{"formula": "tetragonal O3SnSr", "sg": "I4/mcm", "xc": "MACE-MPA-0 (machine-learned potential)", "volume [Å³/atom]": 13.7, "experiment": "O3SnSr (Pnma): volume = 13.13 Å³/atom (diffraction)"}
{"formula": "La2CuOsSi6", "sg": "Amm2", "xc": "r²SCAN", "volume [Å³/atom]": 18.0}
{"formula": "ClGaS", "sg": "R3m", "xc": "vdW-DF3-opt1", "volume [Å³/atom]": 22.9}
{"formula": "Br2H4O2V", "sg": "C2/m", "xc": "SevenNet-0 (machine-learned potential)", "remark": "not the ground state; doubtful: it relaxed to a cell whose proportions differ from the given one's by over 8%", "volume [Å³/atom]": 15.9}
{"formula": "Ag2LaZn2", "sg": "Fmmm", "xc": "GGA-PBEsol", "volume [Å³/atom]": 20.1}
{"formula": "Cu5In", "sg": "C2/m", "case": "under biaxial strain of -1.5% in the (001) plane", "xc": "PET-OMat-S (machine-learned potential)", "volume [Å³/atom]": 13.2}
{"formula": "rhombohedral AlLaO3", "case": "under uniaxial strain of +2.4% in the [1-100] direction", "xc": "GGA-PBEsol", "volume [Å³/atom]": 10.9, "experiment": "unstrained AlLaO3 (R-3c): volume = 10.85 Å³/atom (diffraction)"}
{"formula": "marcasite-type FeSe2", "case": "at a pressure of 2 GPa", "xc": "r²SCAN", "volume [Å³/atom]": 16.2, "experiment": "FeSe2 (Pnnm) at ambient pressure: volume = 16.58 Å³/atom (diffraction)"}
{"formula": "AgMgTi4Zr6", "sg": "I4/mmm", "xc": "HISS", "volume [Å³/atom]": 20.7}
{"formula": "Al3Ru", "sg": "Pm-3n", "xc": "SOGGA11", "volume [Å³/atom]": 14.8}
{"formula": "Mg3Cu2In", "sg": "P4/mmm", "xc": "GGA-PBEsol", "volume [Å³/atom]": 17.5}
{"formula": "InMgRh2", "sg": "P4/mmm", "xc": "HSE", "volume [Å³/atom]": 15.5}